EuRu2As2 [I4/mmm] was studied in r²SCAN, where its net magnetic moment equals 1.38 μB/atom. In the lab, it shows a saturation moment per atom of 1.352 μB (polycrystal, 2 K, SQUID magnetometry in 10 kOe). La4Ni4O11 [#15] was studied in r2SCAN+U, where its volume equals 12.0 Å³/atom. Within PBE, Zr2Ga [#140] is found to have a volume of 20.5 Å³/atom. In experiments on it, the volume is 20.39 Å³/atom (diffraction). Within PBE, B2 TiOs is found to have a volume of 14.8 Å³/atom. Experimentally, it has a volume of 14.61 Å³/atom (diffraction). NaY2CuS4 [Cmcm] was studied in r²SCAN, where its density equals 3.77 g/cm³, its energy above competing phases equals 1 meV/atom and its cohesive energy equals 5.00 eV/atom. Pb2TiSiO6 [Pmn21] was studied in r²SCAN, where its net magnetic moment equals 0.00 μB/atom. Within HSEsol, Ba4As3 [#220] is found to have a calculated band gap of 0.00 eV. Within r²SCAN, Na2FeSnS4 [#82] is found to have a formation energy of -0.88 eV/atom. KBaBi2O6 [#225] was studied in r²SCAN, where its formation energy equals -1.66 eV/atom. CsLiSO4 [#216] was studied in r2SCAN0, where its calculated least direct gap equals 8.20 eV and its density equals 3.35 g/cm³. Within r²SCAN, Rh3Al [Pm-3m] is found to have a net magnetic moment of 0.00 μB/atom. La2Nb2As2O3 [#139] was studied in r²SCAN, where its volume equals 18.3 Å³/atom. ordered Mg0.8Zn0.2Zr [#99] was studied in r²SCAN, where its volume equals 21.9 Å³/atom. Within r2SCAN with spin-orbit coupling, Cs3Pb3Bi [#161] is found to have a spin splitting at the valence edge in r2SCAN of 85 meV, a Rashba coefficient of the valence edge in r2SCAN of 0.56 eV Å, a spin splitting at the conduction edge in r2SCAN of 163 meV, a Rashba coefficient of the conduction edge in r2SCAN of 0.53 eV Å and a share of the conduction edge's spins on one axis in r2SCAN of 50 %. Within r2SCAN+U, VReBr6 [#148] is found to have a formation energy of -0.65 eV/atom. Ni10Si3O16 [R-3m] was studied in r2SCAN+U, where its calculated least direct gap equals 3.40 eV. MgNbCo2 [#225] was studied in r²SCAN, where its density equals 7.00 g/cm³, its energy above competing phases equals 13 meV/atom, its cohesive energy equals 4.45 eV/atom and its states at Fermi level equals 0.35 per eV per atom. CaBeF4 [#63] was studied in PBE, where its formation energy equals -3.60 eV/atom. CsLa2Br4Cl [#127] was studied in HSE06+D3, where its net magnetic moment equals 0.00 μB/atom. Within r2SCAN+U, MnV2O6 [#5] is found to have a volume of 23.3 Å³/atom. In experiments on MnV2O6 (C2/m), the volume is 11.39 Å³/atom (diffraction). MgRuCuGa [#216] was studied in r²SCAN, where its formation energy equals -0.15 eV/atom. Within r²SCAN, LaTi2Ga4 [#139] is found to have a net magnetic moment of 0.00 μB/atom. Within r²SCAN, scheelite-type SrZnF4 is found to have a formation energy of -3.40 eV/atom. BaTe2O7 [#74] was studied in r²SCAN, where its formation energy equals -1.43 eV/atom.